Calculated properties

1. In2AlGaN4 (Cm), -1% biaxial strain in the (100) plane: PET-OMat-S (machine-learned potential) volume 13.3 Å³ per atom
2. ruthenium cobalt nickel silicide RuCoNiSi$_6$ (P3m1, no. 156), uniaxial strain ∥ [1$\bar{1}$00]: -1%: SevenNet-l3i5 (machine-learned potential) volume 13.6 Å³ per atom
3. InSbTe$_3$ (C2/m, no. 12): PBE+D3(BJ) volume 30.8 Å³ per atom
4. Cd$_2$VAsO$_7$ (C2/m, no. 12), ordered C2/m structure with 100% unlike-atom pairs: SevenNet-0 (machine-learned potential) volume 14.7 Å³ per atom
5. WGeSi (Cm, no. 8), uniaxial strain ∥ [010]: -1.5%: r²SCAN volume 14.1 Å³ per atom
6. Ce-La-Zn compound CeLaZn$_4$ (Imm2, no. 44), (001) biaxial strain, ε = -1.5%: PBEsol volume 20.3 Å³ per atom
7. Pr2Cr17B3 (R-3m): PBE volume 13.2 Å³ per atom
8. Ni-Cu-Sn compound Ni$_3$Cu$_3$Sn$_2$ (Amm2, no. 38), (001) biaxial strain, ε = -1.5%: PBEsol volume 12.9 Å³ per atom
9. WZ indium arsenide: PBE volume 29.4 Å³ per atom [lab value: InAs (F-43m): volume = 27.79 Å³/atom (diffraction)]
10. tungsten trisulfide (P4/nmm, no. 129): PET-OMAD-S (machine-learned potential) (remark: doubtful: it relaxed to a cell whose proportions differ from the given one's by over 8%) volume 28.4 Å³ per atom
11. wurtzite zinc selenide (P6$_3$mc, no. 186): PBEsol volume 22.4 Å³ per atom [lab value: volume = 22.39 Å³/atom (diffraction)]
12. Au-Cu-Sn compound Au$_3$CuSn$_4$ (P2/m, no. 10), uniaxial strain ∥ [001]: -2%: PBEsol volume 21.4 Å³ per atom
13. alpha-silicon nitride: PBEsol volume 10.5 Å³ per atom [lab value: volume = 10.49 Å³/atom (diffraction)]
14. Mn-Cu-Al-Sn compound MnCuAlSn (P4mm, no. 99), (001) biaxial strain, ε = +2.4%: PBEsol volume 15.0 Å³ per atom
15. Ni$_8$CO (P4/mmm, no. 123), uniaxial strain ∥ [001]: +2%: PET-OMat-S (machine-learned potential) volume 11.3 Å³ per atom
16. lead germanide PbGe (F$\bar{4}$3m, no. 216): r²SCAN volume 31.7 Å³ per atom
17. ZrPt$_2$SeTe$_5$ (P3m1, no. 156): PBE+D3(BJ) volume 25.3 Å³ per atom
18. tungsten phosphide (P$\bar{6}$m2, no. 187): SevenNet-l3i5 (machine-learned potential) volume 14.5 Å³ per atom [lab value: WP (Pnma): volume = 14.39 Å³/atom (diffraction)]
19. orthorhombic tridymite (silica) (C222$_1$, no. 20), uniaxial strain ∥ [001]: +2%: PBE volume 16.1 Å³ per atom [lab value: unstrained SiO2 (C2221): volume = 15.08 Å³/atom (diffraction)]
20. ordered Al$_{0.25}$Ga$_{0.75}$Sb (P$\bar{4}$3m, no. 215), (110) biaxial strain, ε = -2.4%: MACE-MPA-0+D3(BJ) (machine-learned potential) volume 27.9 Å³ per atom
21. stannite-type copper manganese tin sulfide, (110) biaxial strain, ε = +2%: MACE-MPA-0 (machine-learned potential) volume 21.1 Å³ per atom
22. potassium niobium hydride KNbH$_3$ (Pm$\bar{3}$m, no. 221): PBE volume 12.6 Å³ per atom
23. rock-salt titanium nitride: CHGNet 0.3.0 (machine-learned potential) volume 9.6 Å³ per atom [lab value: volume = 9.49 Å³/atom (diffraction)]
24. lutetium gallium phosphide Lu$_2$GaP$_3$ (P$\bar{6}$m2, no. 187): LDA volume 18.9 Å³ per atom
25. molybdenum (P6$_3$/mmc, no. 194): PBEsol volume 15.6 Å³ per atom [lab value: Mo (Im-3m): volume = 15.57 Å³/atom (diffraction)]
26. ordered Sn$_{0.5}$Si$_{0.5}$Pb$_2$ (P3m1, no. 156), at 4.5 GPa: PET-MAD-S 1.6 (machine-learned potential) volume 33.0 Å³ per atom
27. CdMg (P-6m2): PW91 volume 22.0 Å³ per atom [lab value: CdMg (Pmma): volume = 21.31 Å³/atom (diffraction)]
28. spinel nickel cobalt sulfide, uniaxial strain ∥ [110]: -0.8%: PBEsol volume 13.8 Å³ per atom
29. disilicon dinitride oxide (Cmc2$_1$, no. 36), (001) biaxial strain, ε = -0.5%: PET-OMat-S (machine-learned potential) volume 12.0 Å³ per atom [lab value: unstrained Si2N2O (Cmc21): volume = 11.82 Å³/atom (diffraction)]
30. Hf$_4$Zr$_2$C$_3$N$_3$ (Cm, no. 8): MACE-MPA-0 (machine-learned potential) volume 12.2 Å³ per atom
31. B1 hafnium carbide: r²SCAN volume 12.5 Å³ per atom
32. lead magnesium sulfide PbMg$_3$S$_4$ (R3m, no. 160), at 6 GPa: PET-MAD-S 1.6+D3(BJ) (machine-learned potential) volume 22.6 Å³ per atom